Computed values

Si2H3ClF4 (R3m)
functional: r²SCAN+D4
magnetization M: 0.00 μB/atom

cubic bismuth orthosilicate (P-43m)
functional: DFT-PBE
crystallographic density D<sub>x</sub>: 3.42 g/cm^3
formation energy with respect to competing phases: 249 meV/atom
cohesion energy: 4.98 eV per atom
experimental value: Bi4Si3O12 (eulytite, I-43d): density 6.6 g/cm³ (298 K, specific gravity)

Th2Se3S (P21/m)
functional: r²SCAN+rVV10
volume: 24.5 Å^3/atom

β-sodium thiophosphate
functional: hybrid DFT (HSE06)
volume: 21.5 Å^3/atom
experimental value: Na3PS4 (P-421c): volume 21.44 Å³/atom (300 K, diffraction)

tetragonal PdCu<sub>2</sub>SrO<sub>4</sub> (P4<sub>2</sub>/mmc)
functional: DFT (r2SCAN)
spin polarisation of the current along its most favourable direction: 0.0 %
maximum altermagnetic spin splitting: 0.00 eV
average altermagnetic (AM) splitting of opposite-spin bands: 0.000 eV
energy by which the lowest altermagnetic ordering is favored over its best non-AM competitor: -2.6 meV per magnetic atom

monoclinic SnCr<sub>2</sub>O<sub>8</sub> (C2/m)
functional: r²SCAN+U
crystallographic density D<sub>x</sub>: 3.71 g/cm^3
formation energy with respect to competing phases: 39 meV/atom
experimental value: SnCr2O8 (phase not stated): density 4.009 g/cm³ (powder, 289 K)

BiCl3 (Pnma)
functional: r²SCAN+D4
crystallographic density D<sub>x</sub>: 4.92 g/cm^3
formation energy with respect to competing phases: -259 meV/atom
experimental value: BiCl3 (phase not stated): density 4.75 g/cm³ (298 K)

orthorhombic Fe<sub>2</sub>LiSbO<sub>6</sub> (Fdd2)
functional: r²SCAN+U
heat of formation: -1.68 eV per atom

hexagonal dichromium boride (P6<sub>2</sub>22)
functional: DFT-PBE
heat of formation: -0.38 eV per atom

orthorhombic Re<sub>2</sub>TaB (Pnma)
functional: DFT-PBE
magnetization M: 0.00 μB/atom

L10 PtV
functional: DFT (r2SCAN)
magnetization M: 0.00 μB/atom

monoclinic CoFeMn<sub>2</sub>Sb<sub>4</sub> (P2/m)
functional: DFT-PBE
magnetization M: 0.92 μB/atom

tetragonal SnCs<sub>2</sub>O<sub>2</sub>F<sub>2</sub> (I4/mmm)
functional: an optimally tuned hybrid (PBE-based)
tuned short-range exact-exchange mixing parameter: 24.6 %
spread of the WF selected for tuning: 0.93 Å²

rhombohedral SnBiI<sub>2</sub> (R-3m)
functional: hybrid DFT (HSE06)
calculated E<sub>g</sub>: 0.00 eV

Eu2Co3RuP4 (C222)
functional: DFT (r2SCAN)
heat of formation: -0.94 eV per atom

monoclinic MnVB<sub>2</sub> (Cc)
functional: DFT (r2SCAN)
volume: 8.7 Å^3/atom

monoclinic Al<sub>3</sub>CsS<sub>5</sub> (P2<sub>1</sub>)
functional: DFT-PBE
volume: 25.7 Å^3/atom

Ti2Ga (P63/mmc)
functional: DFT-PBE
magnetization M: 0.00 μB/atom

K5ZnAs2Br (P3m1)
functional: DFT (r2SCAN)
crystallographic density D<sub>x</sub>: 2.51 g/cm^3
formation energy with respect to competing phases: 30 meV/atom
cohesion energy: 2.29 eV per atom

orthorhombic cesium dihydrogen arsenate
functional: DFT (r2SCAN)
crystallographic density D<sub>x</sub>: 3.55 g/cm^3
formation energy with respect to competing phases: -29 meV/atom
cohesion energy: 3.92 eV per atom
experimental value: CsH2AsO4 (I-42d): density 3.53 g/cm³ (single crystal)

hexagonal Be<sub>4</sub>KSbO<sub>7</sub> (P6<sub>3</sub>mc)
functional: DFT (r2SCAN)
heat of formation: -2.54 eV per atom

W4GeSi (I422)
functional: DFT (r2SCAN)
compression modulus: 284 GPa

PCl9 (P-421m)
functional: r²SCAN+D4
volume: 28.9 Å^3/atom

orthorhombic FeTh<sub>3</sub> (Pnma)
functional: DFT (LDA)
magnetization M: 0.00 μB/atom